Simulation summary

[MS0] Ag3Sb (Pmmn), +0.75% biaxial strain in the (010) plane: density of states within about 0.2 eV of the Fermi level = 0.207 states/eV per atom, energy relative to the unstrained cell = 0.419 meV/atom, mean in-plane stress, positive in tension = 0.976 GPa
[DFT-HSE06] ordered Ga0.6In0.4Bi (I-4m2, No. 119): density of states within about 0.2 eV of the Fermi level = 0.038 states/eV per atom
[DFT-HSE06] Pd3TeSe5 (R3): density of states within about 0.2 eV of the Fermi level = 0.304 states/eV per atom
[MACE-MPA-0 (machine-learned potential)] Ge1 Ti1 Zr1 (Ima2, No. 46): formation energy = -0.60 eV/atom
[DFT-PBEsol] rhombohedral Al4C3, -1.5% uniaxial deformation along [1-100] (remark: without LO-TO splitting): highest zone-center phonon frequency = 859 cm-1; vs measured: unstrained Al4C3 (R-3m): highest zone-centre phonon 864.4 cm⁻¹ (powder, Raman)
[DFT-r2SCAN] Fr2 I6 K1 Y1 (Fm-3m, No. 225), lattice fixed to that of Fr2KYBr6: theoretical band gap = 3.56 eV
[r2SCAN+D3(BJ)] Cd1 I6 Pb2 (P-31m, No. 162): volume = 41.1 Å³/atom
[DFT-PBEsol] Al1 Ni3 (Fm-3m, No. 225): density of states within about 0.2 eV of the Fermi level = 0.732 states/eV per atom, mean Fermi velocity = 2.950 10⁵ m/s